- Zn7Se2Te5 (#12): MACE-MPA-0 (machine-learned potential) (remark: without LO-TO splitting) ω_max(Γ) 211 cm-1
- Pb3O4 (lead tetroxide) (#14): LDA (remark: without LO-TO splitting) ω_max(Γ) 624 cm-1 [measured: Pb3O4 (minium, P42/mbc): highest zone-centre phonon 548 cm⁻¹ (powder, 295 K, micro-Raman)]
- CdBe2S2Se (Imm2): PBEsol (remark: without LO-TO splitting) ω_max(Γ) 562 cm-1
- Ba2AuTlO4 (#123): MACE-MPA-0 (machine-learned potential) (remark: without LO-TO splitting) ω_max(Γ) 570 cm-1
- CsHS (cesium hydrogen sulfide) (#11): PBEsol (remark: without LO-TO splitting) ω_max(Γ) 2571 cm-1
- PtSb2 (Fm-3m): HSEsol (remark: without LO-TO splitting) ω_max(Γ) 135 cm-1 [measured: PtSb2 (Pa-3): highest zone-centre phonon 202 cm⁻¹ (single crystal, 295 K, far-infrared reflectivity)]
- t-hafnium dioxide, uniaxially strained by +4.5% along [001]: PBEsol (remark: without LO-TO splitting) ω_max(Γ) 679 cm-1 [measured: unstrained HfO2 (P21/c): highest zone-centre phonon 773 cm⁻¹ (Raman scattering)]
- Al5Sb3O3 (#25): HSE06 (remark: without LO-TO splitting) ω_max(Γ) 1087 cm-1
- TiSi (titanium monosilicide) (#123): LDA (remark: without LO-TO splitting) ω_max(Γ) 371 cm-1
- BaCu2GeSe4 (#23), +1.5% (001) biaxial strain, out-of-plane dimension fixed: r2SCAN (remark: without LO-TO splitting) ω_max(Γ) 271 cm-1
- L12 Pt3Ag (Pm-3m), +0.8% biaxial strain in the (001) plane: SevenNet-l3i5 (machine-learned potential) (remark: without LO-TO splitting) ω_max(Γ) 173 cm-1
- Nb2PtPd (P4/mmm): PBEsol (remark: without LO-TO splitting) ω_max(Γ) 245 cm-1